DFT results

formula	space group	system	theory	mean atomic volume [Å³ per atom]	observed
cubic CsPbBr3	Pm-3m	+2% biaxial strain in the (111) plane	GGA-PBE	44	unstrained CsPbBr3 (Pm-3m): volume = 40.45 Å³/atom (diffraction)
InGa3P4	R3m	+2.4% biaxial strain in the (11-20) plane	PET-OMAD-S (machine-learned potential)	22	-
Bi2STe2	R3m	at 1.5 GPa	SevenNet-l3i5+D3(BJ) (machine-learned potential)	29	Bi2STe2 (R-3m) at ambient pressure: volume = 32.48 Å³/atom (diffraction)
ordered Al1.5Ga0.5O3	R3	-	PET-OMAD-S (machine-learned potential)	9	-
BrCuLuN	P3m1	-	GGA-PBE	19	-
HfO9Sr3Zr2	P4/mmm	+1% [001] uniaxial strain	revTPSS	14	-
SbBN2	P-3m1	+4.5% uniaxial strain along [0001]	rev-vdW-DF2	15	-
GeO8Si2Zr	C2	-	rigid-ion Morse (force field)	16	-
BiVO4 (bismuth vanadate)	P4/nbm	(001)-plane biaxial strain: +1%	MACE-MPA-0 (machine-learned potential)	13	unstrained BiVO4 (Pbcn): volume = 13.46 Å³/atom (diffraction)
Pt4GeSi	C2/m	-	optB86b-vdW	16	-
AsIInSc	P-6m2	-	LDA	29	-
GeMoSi5W2	Cm	-	GGA-PBEsol	14	-
CuI2O2Sr2	I4/mmm	-0.8% [110] uniaxial strain	PBE+D3(BJ)	23	-
SnGeSe2	P4/mmm	-	PET-OMAD-S (machine-learned potential)	24	-
BaHgO2	R-3m	+0.8% uniaxial strain along [1-100]	LDA	22	unstrained BaHgO2 (P6322): volume = 20.59 Å³/atom (diffraction)
Mo3O	P-31c	at 3 GPa	GGA-PBEsol	13	-
B2 cobalt aluminide	Pm-3m	+1% [111] uniaxial strain	RPBE	12	-
ScAlO3 (scandium aluminate)	R32	-	r²SCAN	10	ScAlO3 (Pnma): volume = 9.30 Å³/atom (293 K, diffraction)
MoSTe	P3m1	+1.6% biaxial strain in the (0001) plane	PBE+D3(BJ)	21	-
AlC2V	P3m1	-	GGA-PBE	11	-
Al2In2N3P	Pmm2	-	GGA-PBEsol	15	-
ordered Ta0.5Nb0.5N	P-6m2	at 3 GPa	PET-OMat-S (machine-learned potential)	11	-
BSiSnTi6	P-6	-	BLYP	16	-
rock-salt erbium phosphide	-	-	GGA-PBEsol	21	-